crystal & space group & system & functional & remark & result & experimental value \\
\hline
Mg3CdN2I2 & Cmm2 & - & PBE+D3 & doubtful & direction-averaged hole mass mh (harmonic mean) 2.143 m_0 & - \\
LaYV2O6 & Pmn21 & - & DFT (PBEsol) & - & density of states within about 0.4 eV of the Fermi energy 0.483 states/eV per atom; spin polarization near the Fermi level 94.11 %; largest atomic spin magnetic moment 1.747 μB & - \\
Sc2Al3BN6 & P3m1 & - & MACE-MPA-0 (machine-learned potential) & - & lowest Γ-point phonon frequency excluding acoustic modes (imaginary reported as negative) -57.86 cm⁻¹ & - \\
Sn3PbGe4Si4 & Cm & -0.5% uniaxial strain along [010] & DFT (PBEsol) & - & average volume per atom 26 A^3/atom & - \\
Ba2FeTaO6 & P4/mmm & - & r2SCAN meta-GGA & not the ground state & heat of formation -2.9 eV atom⁻¹ & - \\
GeSi2N4 & Imma & - & GFN1-xTB (tight binding) & - & average volume per atom 9 A^3/atom & - \\
Zr2Ag & Fmmm & - & DFT (PBE) & - & density of states within about 0.4 eV of the Fermi energy 0.708 states/eV per atom & - \\
ZnPbSSe & R3m & - & DFT (PBEsol) & - & D_calc 7.262 g/cc; mean nearest-neighbor separation 2.662 angstrom; unit-cell parameter a 3.888 angstrom; c-axis length 20.10 angstrom; average of the 6 shortest interatomic distances from the Zn site 2.644 angstrom & - \\
Ru4Cu3Al3 & C2/m & - & DFT (PBEsol) & - & average volume per atom 13 A^3/atom & - \\
HfZr3O8 & Amm2 & +1% uniaxial strain along [100] & DFT (PBEsol) & doubtful & direction-averaged hole mass mh (harmonic mean) 1.566 m_0 & - \\
PtS2 & - & isolated sheet, +4% biaxial strain in its plane & GFN1-xTB (tight binding) & - & direction-averaged hole mass mh (harmonic mean) 1.379 m_0; elastic strain energy 28.25 meV/atom; avg. in-plane σ2D (tension > 0) 2.831 N/m & - \\
tetragonal HfO2 & - & +1% biaxial strain in the (001) plane & rVV10 & - & theoretical lowest direct bandgap 4.553 eV & unstrained HfO2 (phase not stated): smallest direct gap = 5.9 eV \\
InAl2AsBi2 & Cm & - & r2SCAN meta-GGA & - & average of the 4 shortest interatomic distances from the Bi site 2.794 angstrom & - \\
TiCoNiAl & Pmmm & - & revPBE & - & lowest Γ-point phonon frequency excluding acoustic modes (imaginary reported as negative) 91.87 cm⁻¹ & - \\
V2Se8I & I422 & -1.5% uniaxial strain along [110] & RPBE & - & average volume per atom 29 A^3/atom & - \\
SiSn & Cm & - & r2SCAN meta-GGA & - & heat of formation 0.1 eV atom⁻¹ & - \\
Ta2O5 & Pmmn & - & SevenNet-l3i5+D3(BJ) (machine-learned potential) & - & E − E(Cm) -47.33 meV/atom & - \\
WN & P63/mmc & +1.5% uniaxial strain along [1-100] & SevenNet-0 (machine-learned potential) & - & average volume per atom 10 A^3/atom & unstrained WN (P-6m2): volume = 10.23 Å³/atom (diffraction) \\
Co2NiSi6 & I4/mmm & - & DFT (PBE) & - & unit-cell parameter a 3.799 angstrom; c-axis length 16.14 angstrom; D_calc 4.921 g/cc; mean nearest-neighbor separation 2.314 angstrom; minimum distance from Ni to its nearest neighbors 2.346 angstrom; maximum distance from Ni to its first-shell neighbors 2.346 angstrom & - \\
ScSb3Se2Te4 & - & isolated sheet & DFT-LDA & doubtful & ionization potential (IP) 5.1 eV & - \\
ScV2N2Br & P-6m2 & - & PET-OMat-S (machine-learned potential) & - & lowest Γ-point phonon frequency excluding acoustic modes (imaginary reported as negative) 111.5 cm⁻¹ & - \\
SrLa2SnO6 & R32 & - & DFT (PBE) & - & theoretical lowest direct bandgap 1.656 eV & - \\
Ti3InN4 & Pm-3m & - & DFT (PBE) & - & heat of formation -0.9 eV atom⁻¹ & - \\
wurtzite BAs & P63mc & - & revPBE+D3(BJ) & - & average volume per atom 13 A^3/atom & BAs (F-43m): volume = 13.63 Å³/atom (diffraction) \\